DFT results

WSi2B2 (Aea2), (211) surface by r2SCAN (remark: may be polar) => specific surface energy 2.16 J/m²
CoInZn2 (Pmmm, no. 47) by r2SCAN => volume per atom 17.3 A^3/atom
Pd3Si (Pnma) by r2SCAN => ρ 9.94 g cm⁻³, E_compound − E_competing phases -52 meV per atom, cohesion energy 4.85 eV atom⁻¹, DOS at E_F 0.20 per eV per atom [lab value: density = 10.12 g/cm³ (Fe3C type)]
Co2Si-type diiron phosphide by r2SCAN => maximum local magnetic moment 2.72 μ_B, magnetization 1.07 T, absolute spin polarisation at the Fermi level 50 %, min(E_non-FM) − E_FM 125 meV per magnetic atom [lab value: Fe2P (P-62m): ordered moment = 2.2 μB (for Fe, the largest, at the site with five P neighbours, by neutron diffraction); Fe2P (hexagonal, P-62m): saturation moment per atom = 0.98 μB]
Cr2GeN (Cmcm), (113) surface by r2SCAN => E_vac − E_F 4.52 eV
BiF6Mn (P-1, no. 2) by r2SCAN+U+rVV10 => ΔH_f -2.70 eV atom⁻¹
CoHfV2 (Cm, no. 8) by r2SCAN => ΔH_f -0.07 eV atom⁻¹
Ba3Ge2 (R-3, no. 148) by r2SCAN (remark: the magnetic order is undecided) => maximum local magnetic moment 0.02 μ_B, magnetization 0.02 T, absolute spin polarisation at the Fermi level 1 %
Fe2NiSn3 (Cmmm, no. 65) by r2SCAN => ΔH_f 0.04 eV atom⁻¹
Cr2Si (Cmcm) by r2SCAN => ρ 5.81 g cm⁻³, E_compound − E_competing phases 69 meV per atom, cohesion energy 4.01 eV atom⁻¹, DOS at E_F 0.47 per eV per atom
Bi2GaSnTe6 (P-1, no. 2) by r2SCAN+rVV10 => ΔH_f -0.25 eV atom⁻¹
NbPt3 (Pm-3m, no. 221) by r2SCAN => bulk elastic modulus 266 GPa
Cu2Ni2O5 (C2/m) by r2SCAN+U => maximum local magnetic moment 1.48 μ_B, magnetization 0.00 T, absolute spin polarisation at the Fermi level 0.00 %
nickel(II) selenide (NiSe) (P63/mmc, no. 194) by a learned potential, on a structure that the potential relaxed and DFT didn't => V_MLIP (MLIP-relaxed geometry, not DFT-relaxed) 15.10 A^3/atom, MLIP formation energy (MLIP-relaxed structure, no DFT relaxation) -0.345 eV atom⁻¹, ML-potential decomposition energy (negative if stable, structure relaxed by the potential and not by DFT) 40 meV per atom [lab value: NiSe (phase not stated): formation enthalpy = -14.1 kcal/mol (298 K)]
La3O6Ti (Cmc21, no. 36) by HSE06 => maximum local magnetic moment 0.63 μ_B, magnetization 0.07 T
α-iron(III) oxide (R-3c, no. 167) by r2SCAN+U => calculated E_gap 2.44 eV [lab value: band gap = 2.2 eV (hematite, direct)]